{"formula": "GaNaTe₂", "case": "two-dimensional crystal", "xc": "DFT-PBEsol", "mean distance to the nearest neighbour [Å]": 2.891, "height between the outermost atoms [Å]": 7.152, "lattice constant a [Å]": 3.517, "mean distance from the Na site to its 4 nearest neighbours [Å]": 3.060}
{"formula": "ordered Cd₀.₄Mg₀.₄Zn₀.₂Te", "sg": "R3m", "xc": "SevenNet-0 (machine-learned potential)", "volume [Å³/atom]": 34.2}
{"formula": "Sb₂O₃", "sg": "P-3m1", "xc": "PBE+D3(BJ)", "volume [Å³/atom]": 14.5, "lab value": "Sb2O3 (Fd-3m): volume 17.17 Å³/atom (diffraction)"}
{"formula": "TlCl", "sg": "Cmcm", "case": "+1% biaxial strain in the (100) plane", "xc": "HSE06@PBE", "calculated band gap [eV]": 2.93, "lab value": "unstrained TlCl (CsCl structure, Pm-3m): band gap 3.25 eV (4.2 K, indirect, X6+ to R6-)"}
{"formula": "CuBiSeO", "sg": "P4/nmm", "case": "P = 5 GPa", "xc": "PET-OMat-S (machine-learned potential)", "remark": "without LO-TO splitting", "highest zone-center phonon frequency [cm-1]": 437}
{"formula": "YScIn2N4", "sg": "Pmm2", "case": "+0.8% uniaxial strain along [100]", "xc": "optB88-vdW", "hole mass (harmonic mean over directions) [m_e]": 0.711, "energy relative to the unstrained cell [meV/atom]": 0.750, "uniaxial stress, positive in tension [GPa]": 2.253}
{"formula": "ordered InP₀.₅As₀.₅", "sg": "Pmn2₁", "case": "uniaxial strain ∥ [100]: +0.5%", "xc": "RPBE", "remark": "doubtful: the gap is so narrow that the bands may be crossed or inverted", "calculated smallest direct gap [eV]": 0.045}
{"formula": "ordered Ta₀.₇₅Nb₀.₂₅S₁.₇₅Se₀.₂₅", "sg": "P3m1", "case": "+3% (0001) biaxial strain, out-of-plane dimension fixed", "xc": "DFT (LDA)", "remark": "doubtful", "density of states within about 0.4 eV of the Fermi level [states/eV per atom]": 0.687}
{"formula": "SrPbTi2O6", "sg": "Pmm2", "xc": "WC", "remark": "doubtful", "mean electron effective mass [m_e]": 0.67}
{"formula": "Pt₃AlAgO₈", "sg": "R3m", "xc": "DFT-PBEsol", "remark": "doubtful", "hole mass (harmonic mean over directions) [m_e]": 7.418}
{"formula": "ordered NbAs₀.₅P₀.₅", "sg": "Imm2", "case": "biaxially strained by +1.6% in the (001) plane", "xc": "vdW-DF-C09", "remark": "doubtful", "density of states within about 0.2 eV of the Fermi level [states/eV per atom]": 0.180, "mean Fermi velocity [10⁵ m/s]": 3.170}
{"formula": "RuCuAl4", "sg": "P4/mmm", "xc": "PET-OMAD-S (machine-learned potential)", "formation energy [eV/atom]": -0.27}
{"formula": "zincblende CdTe", "xc": "rev-vdW-DF2", "shear modulus (Hill average) [GPa]": 12.02, "Young's modulus (Hill average) [GPa]": 32.54, "elastic constant C11 [GPa]": 46.60, "elastic constant C12 [GPa]": 32.17, "elastic constant C44 [GPa]": 16.92, "lab value": "shear modulus 14 GPa (polycrystal, 298 K), Young's modulus 36.52 GPa (cubic), C11 56.2 GPa (zinc blende, 77 K), C12 36.5 GPa (cubic, single crystal, 300 K, ultrasonic or resonance frequency), C44 20.44 GPa (single crystal, 293 K, ultrasonic)"}
{"formula": "orthorhombic PtSi", "sg": "Pnma", "case": "uniaxial strain ∥ [001]: +0.8%", "xc": "PET-OMAD-S (machine-learned potential)", "volume [Å³/atom]": 14.9, "lab value": "unstrained PtSi (Pnma): volume 14.95 Å³/atom (diffraction)"}
{"formula": "Al₂Zn₂Na", "sg": "I4/mmm", "xc": "DFT (LDA)", "lowest optical phonon at the zone centre (negative if imaginary) [cm⁻¹]": 112.3}
{"formula": "ordered Sn₀.₅Si₀.₅O₂", "sg": "I4₁md", "xc": "rigid-ion Morse (force field)", "remark": "without LO-TO splitting", "highest zone-center phonon frequency [cm-1]": 994}
{"formula": "15R-SiC", "sg": "R3m", "xc": "PW91", "volume [Å³/atom]": 10.7, "lab value": "SiC (P3m1): volume 10.35 Å³/atom (diffraction)"}
{"formula": "GeZnO₂", "sg": "P4mm", "xc": "PBE0", "calculated smallest direct gap [eV]": 3.850}
{"formula": "Ni₈PtFe₃", "sg": "Pmmm", "case": "biaxially strained by -3% in the (001) plane", "xc": "DFT-PBEsol", "net magnetic moment [μB/atom]": 1.12}
{"formula": "ordered Mg₀.₂Zn₀.₈O", "sg": "I-4m2", "case": "-4.5% (100) biaxial strain, out-of-plane dimension fixed", "xc": "DFT (LDA)", "mean electron effective mass [m_e]": 0.19}
{"formula": "MnLiPO₄", "sg": "R-3", "xc": "DFT-PBEsol", "remark": "not the ground state", "density [g/cm³]": 3.155, "mean distance to the nearest neighbour [Å]": 1.660, "lattice constant a [Å]": 4.971, "lattice constant c [Å]": 23.14, "shortest distance from Mn to another atom [Å]": 2.091, "lab value": "MnLiPO4 (lithiophilite, Pnma): density 3.34 g/cm³ (specific gravity)"}
{"formula": "InBiSe₃", "case": "two-dimensional crystal", "xc": "DFT-HSE06", "calculated smallest direct gap [eV]": 2.153}
{"formula": "YAlN2", "sg": "R-3m", "xc": "DFT-PBEsol", "formation energy [eV/atom]": -1.42}
{"formula": "ordered Sb₂S₁.₅Se₀.₅Te", "case": "two-dimensional crystal", "xc": "DFT-PBEsol", "remark": "doubtful", "ionization energy [eV]": 5.19}